Calculations on monoclinic GdTaS₄ (C2/c) with hybrid DFT (HSE06) yield a net moment of 1.17 μB per atom.
Experiment gives unstrained CoPt (P4/mmm) a volume of 13.34 Å³/atom (diffraction). With PET-OMat-S (machine-learned potential), we obtain for L10 CoPt (P4/mmm) (-0.5% uniaxial strain along [001]) a volume of 13.4 Å³ per atom.
Calculations on orthorhombic Pb₄Ge₃Sn (Amm2) (external pressure of 1 GPa) with MACE-MPA-0 (machine-learned potential) yield a volume of 33.0 Å³ per atom.
When unstrained Fe3Pt (Pm-3m) is measured, the volume is 14.49 Å³/atom (diffraction). With DFT-PBEsol, we obtain for L12 Fe₃Pt (-0.5% (111) biaxial strain) a volume of 12.4 Å³ per atom.
Calculations on LaTiAl2O6 (P4/mmm) with r²SCAN+rVV10 yield a density of states within about 0.2 eV of the Fermi level of 0.134 states/eV per atom, a spin polarisation near the Fermi level of 100 % and a largest spin moment on one atom of 1.060 μB.
With DFT (r2SCAN), we obtain for rhombohedral Ga₆AsP₅ (R3) a mean electron mass of 0.18 electron masses.
Calculations on monoclinic InGa₃N₃Sb (Cm) (+2.4% (001) biaxial strain) with AM05 yield a volume of 19.4 Å³ per atom.
With DFT-PBEsol, we obtain for monoclinic Hg₂Tl₄SeO (P2/m) a bulk modulus of 21 GPa.